First-principles data

Task: estimate the r²SCAN result for Mo5Ge3C (P6_3/mcm).
Answer: calculated density 9.34 g/cm^3, decomposition energy ΔEd (compound minus competing phases) 78 meV/atom, cohesive energy 5.34 eV per atom and total DOS at the Fermi energy 0.65 per eV per atom

Q: What does r2SCAN with spin-orbit coupling give for LiSnF3 (lithium tin fluoride) (R3m)?
A: The VBM spin splitting (r2SCAN) is 1 meV, the r2SCAN Rashba coefficient αR at the valence band maximum is 0.03 eV Å, the r2SCAN spin splitting at the conduction band minimum is 1 meV, the Rashba parameter at the conduction band minimum (r2SCAN) is 0.12 eV Å and the fraction of the CBM spin texture along a single axis (r2SCAN) is 81 %.

Task: estimate the PBEsol+DMFT at 600 K, paramagnetic result for Sr3CrIr2O9 (strontium chromium iridium oxide) (P4/mmm) (double counting: following, kelvin: 600).
Answer: Eg (DMFT, paramagnetic) 0.0 eV, maximum persistent local moment μ_loc (one Cartesian component, paramagnetic DMFT) 2.8 μ_B and maximum instantaneous local moment along a single axis (DMFT) 2.99 μ_B

Task: estimate the LDA against the same mixture result for CrCs3O4F (I4/mcm) (compare: mixture).
Answer: LDA decomposition energy (compound minus competing-phase mixture) -10 meV/atom

Q: What does GGA-PBE give for CsCdAuS2 (Cmme)?
A: The magnetic moment per atom is 0.00 Bohr magnetons per atom.

Task: estimate the r²SCAN result for Mn5Na5P4N (P4/n).
Answer: maximum local moment m_max 3.74 μ_B and saturation magnetization 0.00 T

Task: estimate the r2SCAN+rVV10 result for Cs3(OH)3·2H2O (Pm).
Answer: calculated density 3.93 g/cm^3, decomposition energy ΔEd (compound minus competing phases) 13 meV/atom and cohesive energy 3.55 eV per atom

Task: estimate the r²SCAN result for TaMo4Sb4 (tantalum molybdenum antimonide) (I4/m).
Answer: enthalpy of formation -0.07 eV per atom

Task: estimate the GGA-PBEsol result for SrRhP (strontium rhodium phosphide) (P6_3/mmc).
Answer: cell volume per atom 20.9 Å³/atom

Task: estimate the r2SCAN+U result for Bi2NiCrO6 (bismuth nickel chromium oxide) (R3).
Answer: maximum local moment m_max 2.13 μ_B, saturation magnetization 0.39 T, unsigned degree of spin polarisation at EF 100 % and lowest energy among non-FM spin configurations, referenced to FM 9 meV per magnetic atom

Task: estimate the r²SCAN result for K2NaScSb2 (potassium sodium scandium antimonide) (Ibam).
Answer: magnetic moment per atom 0.00 Bohr magnetons per atom

Task: estimate the r2SCAN+rVV10 result for sodium tetraselenoantimonate (P-43m).
Answer: enthalpy of formation -0.76 eV per atom

Task: estimate the r2SCAN+rVV10 result for Cs4SnF6 (cesium tin fluoride) (Cm).
Answer: cell volume per atom 24.9 Å³/atom

Q: What does r²SCAN give for TlLaTe2 (thallium lanthanum telluride) (R3m)?
A: The cell volume per atom is 38.9 Å³/atom.

Task: estimate the r2SCAN+rVV10 result for yttrium oxide hydroxide (Pca2_1).
Answer: calculated minimum direct band gap 5.35 eV

Task: estimate the HSE06 result for sodium acid fluoride (P6_3/mmc).
Answer: calculated VBM–CBM gap 7.96 eV

Q: What does r2SCAN+U+rVV10 give for Tl6VI8 (thallium vanadium iodide) (I4/mmm)?
A: The calculated VBM–CBM gap is 1.43 eV.

Task: estimate the r²SCAN result for dicesium sodium ferricyanide (P2_1/c).
Answer: calculated VBM–CBM gap 0.88 eV

Task: estimate the a learned potential, which relaxed it where DFT didn't result for BaCdSb (barium cadmium antimonide) (P4/nmm).
Answer: MLIP equilibrium volume V0 32.16 Å³/atom, formation energy of the structure optimised solely with a machine-learnt potential -0.691 eV per atom and MLIP hull distance at the MLIP-optimized geometry 171 meV/atom

Q: What does optB88-vdW give for MoSCl (P-1)?
A: The enthalpy of formation is -1.03 eV per atom.

Q: What does r²SCAN give for Ruddlesden-Popper Ba2PbO4 (I4/mmm)?
A: The calculated VBM–CBM gap is 1.76 eV.
When Ba2PbO4 (I4/mmm) is measured, the band gap is 1.7 eV (tetragonal, powder).

Task: estimate the GGA-PBE result for alpha-AgSbS2 (C2/c).
Answer: calculated density 4.93 g/cm^3, decomposition energy ΔEd (compound minus competing phases) -8 meV/atom and cohesive energy 3.04 eV per atom
As measured, it has a density of 5.29 g/cm³ (miargyrite, X-ray density from unit cell).

Q: What does GGA-PBE give for chalcopyrite lithium aluminum ditelluride?
A: The cell volume per atom is 30.6 Å³/atom.

Q: What does r²SCAN give for Pb2La2O7 (lead lanthanum oxide) (Fd-3m)?
A: The optical dielectric constant calculated with r2SCAN is 5.15.

Q: What does r²SCAN give for ScNiSn (Pnma)?
A: The bulk modulus B0 is 109 GPa.

Task: estimate the an optimally tuned hybrid (PBE-based) result for CsKAu2S4 (cesium potassium gold sulfide) (P4/mnc).
Answer: tuned amount of Fock exchange in the short range 24.3 % and spatial spread of the Wannier orbital on which the hybrid functional is tuned 2.42 Å²

Q: What does GGA-PBE give for EuZnSi (europium zinc silicide) (P6_3/mmc)?
A: The enthalpy of formation is -0.53 eV per atom.

Q: What does r²SCAN give for RbTlAlF5 (rubidium thallium aluminum fluoride) (P-6m2)?
A: The calculated density is 4.80 g/cm^3, the decomposition energy ΔEd (compound minus competing phases) is 38 meV/atom and the cohesive energy is 4.53 eV per atom.

Task: estimate the r²SCAN result for CaHF (P4/nmm).
Answer: calculated density 2.49 g/cm^3, decomposition energy ΔEd (compound minus competing phases) 16 meV/atom and cohesive energy 4.21 eV per atom

Task: estimate the r²SCAN result for BaFe2S4 (I422).
Answer: magnetic moment per atom 0.00 Bohr magnetons per atom

Q: What does r2SCAN+U+rVV10 give for Cs2CrBr4 (Cmce) (remark: the magnetic order is undecided)?
A: The maximum local moment m_max is 3.60 μ_B, the saturation magnetization is 0.18 T and the lowest energy among non-FM spin configurations, referenced to FM is 0.0 meV per magnetic atom.

Task: estimate the GGA-PBE result for Rb2Sn2O3 (rubidium tin oxide) (R-3m).
Answer: magnetic moment per atom 0.00 Bohr magnetons per atom